Simulation summary

MgMnS2 in Imm2
functional: r2SCAN+rVV10
largest atomic moment: 4.29 μB
magnetisation: 0.00 T
lead of parallel spins over the best other order: -120 meV per magnetic atom

Fe2CoRh in P4/mmm
functional: DFT-PBE
largest atomic moment: 3.01 μB
magnetisation: 2.00 T
size of the spin polarisation at Fermi level: 74 %
lead of parallel spins over the best other order: 101 meV per magnetic atom

Fe4O5 in Cmcm
functional: DFT-r2SCAN
remark: the magnetic order is undecided
largest atomic moment: 3.68 μB
magnetisation: 0.58 T
size of the spin polarisation at Fermi level: 24 %
lead of parallel spins over the best other order: -96 meV per magnetic atom

CoK2MnS4 in F222
functional: DFT-r2SCAN
largest atomic moment: 3.15 μB
magnetisation: 0.00 T

LiAgFe2Te4 in I-42m
functional: r2SCAN+rVV10
largest atomic moment: 3.44 μB
magnetisation: 0.00 T
lead of parallel spins over the best other order: -365.8 meV per magnetic atom

AlF6Fe in Fm-3m
functional: DFT-r2SCAN
largest atomic moment: 4.07 μB
magnetisation: 0.00 T
lead of parallel spins over the best other order: -6 meV per magnetic atom

LiMnSi2Th in P42/mmc
functional: DFT-r2SCAN
largest atomic moment: 3.48 μB
magnetisation: 0.44 T
size of the spin polarisation at Fermi level: 17 %
lead of parallel spins over the best other order: 53 meV per magnetic atom

BaFe2O4 in Cmc21
functional: DFT-r2SCAN
largest atomic moment: 3.48 μB
magnetisation: 0.00 T
lead of parallel spins over the best other order: -452 meV per magnetic atom
experiment: ordered moment 3.74 μB (gamma, stuffed tridymite, orthorhombic Cmc2_1, for Fe, 300 K, neutron powder diffraction)

ClFeHO in Pmc21
functional: DFT-PBE
largest atomic moment: 3.37 μB
magnetisation: 0.00 T
lead of parallel spins over the best other order: -8 meV per magnetic atom

Ba3O7Ru2 in I4/mmm
functional: DFT-r2SCAN
remark: the magnetic order is undecided
largest atomic moment: 1.14 μB
magnetisation: 0.28 T
size of the spin polarisation at Fermi level: 76 %
lead of parallel spins over the best other order: 1 meV per magnetic atom

Ba3MnO4 in P-1
functional: r2SCAN+U
largest atomic moment: 3.83 μB
magnetisation: 0.00 T
lead of parallel spins over the best other order: -102 meV per magnetic atom

Co3I8Li2 in R-3m
functional: r2SCAN+U
largest atomic moment: 2.64 μB
magnetisation: 0.00 T
lead of parallel spins over the best other order: -3 meV per magnetic atom

BeCr3O6 in Pmn21
functional: DFT-HSE06
largest atomic moment: 2.42 μB
magnetisation: 1.01 T
lead of parallel spins over the best other order: 12 meV per magnetic atom

CuFeO5Tl2 in P-6m2
functional: DFT-r2SCAN
largest atomic moment: 3.72 μB
magnetisation: 0.00 T
size of the spin polarisation at Fermi level: 0.0 %
lead of parallel spins over the best other order: -209 meV per magnetic atom

A-site-ordered perovskite Cr4LaMn3O12
functional: DFT-r2SCAN
largest atomic moment: 3.29 μB
magnetisation: 0.00 T
lead of parallel spins over the best other order: -18 meV per magnetic atom

Co12Fe2La2Zn3 in R3m
functional: DFT-r2SCAN
largest atomic moment: 2.94 μB
magnetisation: 1.10 T
size of the spin polarisation at Fermi level: 50 %
lead of parallel spins over the best other order: 96 meV per magnetic atom